Calculated properties

GFN1-xTB (tight binding) predicts that SiGe in Cm (+3% uniaxial strain along [100]) has a volume per atom of 25.1 Å³/atom.
LDA gives PbGe2C in R3m (+1.6% biaxial strain in the (11-20) plane) a volume per atom of 19.9 Å³/atom.
MACE-MPA-0+D3(BJ) (machine-learned potential) gives rhombohedral calcium zirconium trioxide (CaZrO₃) in R3̄, No. 148 a volume per atom of 13.9 Å³/atom. When CaZrO3 (Pm-3m) is measured, the volume is 12.99 Å³/atom (diffraction).
PBEsol gives monoclinic LiSbSe₂ in Cm, No. 8 a volume per atom of 23.0 Å³/atom.
PBE gives zinc blende aluminium arsenide a volume per atom of 23.6 Å³/atom. Experiment gives it a volume of 22.67 Å³/atom (diffraction).
rSCAN predicts that pyrite-type CdSe₂ has a volume per atom of 24.9 Å³/atom.
r2SCAN+rVV10 gives trigonal titanium disulphide (TiS₂) in P3̄m1, No. 164 a volume per atom of 19.2 Å³/atom. In experiments on it, the volume is 18.96 Å³/atom (diffraction).
PBE predicts that rhombohedral Nb₄TiCN₄ in R3m, No. 160 (at 5 gigapascals) has a volume per atom of 10.5 Å³/atom.
MACE-MPA-0 (machine-learned potential) predicts that Ni8Ge3Si in Pmm2 has a volume per atom of 11.6 Å³/atom.
MACE-MPA-0 (machine-learned potential) gives tetragonal Mg₂Co₃Ni₃C₂ in P4̄m2, No. 115 (ε_biax = -1.5% in the (001) plane) a volume per atom of 10.6 Å³/atom.
PET-OMAD-S (machine-learned potential) gives δ′-niobium(III) nitride a volume per atom of 10.7 Å³/atom. Experiment gives it a volume of 10.55 Å³/atom (diffraction).
PET-MAD-S 1.6 (machine-learned potential) predicts that orthorhombic YLiS₂O₈ in Amm2, No. 38 (at 10 gigapascals) has a volume per atom of 10.6 Å³/atom.
PBEsol+D3(BJ) gives monoclinic indium(II) telluride (InTe) in C2/m, No. 12 a volume per atom of 28.0 Å³/atom. Experimentally, InTe (Fm-3m) has a volume of 29.22 Å³/atom (diffraction).
PET-OMat-S (machine-learned potential) predicts that rhombohedral Al₅P₃As₂ in R3m, No. 160 has a volume per atom of 21.9 Å³/atom.
PBE gives InGa3As4 in R3m a volume per atom of 25.2 Å³/atom.
PET-MAD-S 1.6+D3(BJ) (machine-learned potential) predicts that Cu6Hg3As4S12 in R3 (-2% uniaxial strain along [0001]) has a volume per atom of 19.9 Å³/atom. Experiment gives unstrained Cu6Hg3As4S12 (R3) a volume of 20.43 Å³/atom (diffraction).